Simulation summary

Within PBEsol, potassium lead tribromide [R-3c] is found to have a calculated band-gap energy of 2.12 eV.

Within r2SCAN+rVV10, Ni3Nb2S8 [P-3m1] (remark: not the ground state) is found to have an enthalpy of formation of -0.76 eV atom⁻¹.

Within PBEsol, NbAlRu [Pmma] is found to have a lowest zone-center optical phonon frequency (negative if imaginary) of 83.96 cm^-1.

Within optB88-vdW, MgSiB4 [P6/mmm] is found to have a density of states within about 0.4 eV of the Fermi energy of 0.158 states/eV per atom.

NiPt3S4 [Fmmm] was studied in N12-SX, where its calculated band-gap energy equals 1.26 eV.

Within rVV10, C12H10Cl2ZnN2O4 [P-1] (-3% uniaxial strain along [100]) is found to have a strain energy per atom of 0.983 meV per atom and an axial stress under uniaxial loading (tensile positive) of -0.996 GPa.

Ni5CuIn2 [R-3m] was studied in PBEsol, where its V/N equals 12.6 Å³ per atom.

Ti6Cd2P [P-62m] was studied in MGGAC, where its calculated band-gap energy equals 0.00 eV.

Within LDA, RbKCsP [P63mc] is found to have a calculated smallest valence-to-conduction band gap at the same k-point of 0.574 eV.

Within SevenNet-0 (machine-learned potential), C15 NbCr2 [Fd-3m] (-1% uniaxial strain along [110]) is found to have a V/N of 14.0 Å³ per atom. Experiment gives unstrained NbCr2 (Fd-3m) a volume of 14.13 Å³/atom (diffraction).

La2AlSi2 [Immm] was studied in PBEsol, where its lowest zone-center optical phonon frequency (negative if imaginary) equals 92.72 cm^-1.

Within r2SCAN, V5Cr4 [I4/mmm] is found to have a cell length a of 8.742 angstrom, a c of 2.892 angstrom, a ρ of 6.954 g cm⁻³ and an average nearest-neighbor distance ⟨dNN⟩ of 2.480 angstrom.

Within GLLB-SC, aluminium nitride (+1.12% shear strain between [11-20] and [1-100]) is found to have a directionally averaged hole effective mass (harmonic mean) of 0.756 m0.

Within r2SCAN, GaVO4 [Cmcm] (+1.5% uniaxial strain along [100], other dimensions held) is found to have a calculated band-gap energy of 3.41 eV.

Within r2SCAN, Re2AlGaSi2 [P2_1/m] is found to have a ΔE relative to the P4mm configuration of 4.368 meV per atom.

Within PET-OMat-S (machine-learned potential), Ce2Pt4ZnAl3 [P-4m2] is found to have a bulk modulus B of 109 GPa.

An ultrathin sheet of PbFI was studied in HSE06 (remark: without LO-TO splitting), where its top zone-centre optical mode equals 332 cm^-1.

Within PBEsol, Mo2NiCo [P4/mmm] (remark: doubtful) is found to have a density of states within about 0.2 eV of the Fermi energy of 0.885 states/eV per atom, an average band velocity magnitude at EF of 3.320 10⁵ m/s, an isotropic shear modulus μ (Hill approximation) of 120.5 GPa, a Young's modulus (Voigt–Reuss–Hill average) of 315.1 GPa, a second-order elastic constant C11 of 361.4 GPa and a second-order elastic constant C12 of 264.3 GPa.

double perovskite Ba2MoNiO6 [Fm-3m] was studied in LMBJ (remark: not the ground state), where its magnetization M equals 0.20 μ_B/atom.

Within LDA, CaCoGe [Pnma] (at 6 GPa) is found to have a calculated band-gap energy of 0.00 eV.

TaVIr10 [Imm2] (+3.6% biaxial strain in the (001) plane) was studied in r2SCAN, where its V/N equals 15.1 Å³ per atom.

LaMnSbO6 [P312] was studied in r2SCAN+rVV10 (remark: without LO-TO splitting), where its top zone-centre optical mode equals 698 cm^-1.

Ni4ZnGaN2 [P-6m2] was studied in HSE06, where its calculated band-gap energy equals 0.00 eV.

Within LDA, NiAs-type chromium(II) telluride is found to have a calculated band-gap energy of 0.00 eV. Experimentally, CrTe (P63/mmc) has a band gap of 0 eV (B8_1 (NiAs type), metallic, no gap).

Ta3WAl12 [Immm] was studied in r2SCAN, where its V/N equals 15.4 Å³ per atom.

PbCd4Se5 [Imm2] was studied in HSE06, where its calculated smallest valence-to-conduction band gap at the same k-point equals 2.178 eV.

EuCu4P3 [P4/mmm] was studied in PBEsol, where its cell length a equals 3.956 angstrom, its c equals 7.384 angstrom, its ρ equals 7.172 g cm⁻³ and its average nearest-neighbor distance ⟨dNN⟩ equals 2.410 angstrom. Experimentally, it has a = 4.058, c = 7.44 Å (293 K, diffraction).

Within r2SCAN, alpha-bismuth orthotantalate (remark: doubtful: it includes the strain energy of another functional's geometry) is found to have an enthalpy of formation of -2.45 eV atom⁻¹.

CrMoP2 [P-6m2] (P-6m2 order with 6% unlike pairs) was studied in HSEsol, where its density of states within about 0.4 eV of the Fermi energy equals 0.322 states/eV per atom.

Cu2CdHfSe4 [I-42m] (+1% uniaxial strain along [001]) was studied in r2SCAN, where its calculated band-gap energy equals 1.21 eV.

Within PBEsol, InFeIr2 [Fm-3m] is found to have a ρ of 15.44 g cm⁻³, an average nearest-neighbor distance ⟨dNN⟩ of 2.686 angstrom, a cell length a of 6.204 angstrom and a mean distance between the indium site and the 8 closest atoms of 2.686 angstrom.

Within PBEsol, Ni3AuSn2Sb [Cm] is found to have a lowest zone-center optical phonon frequency (negative if imaginary) of 70.07 cm^-1.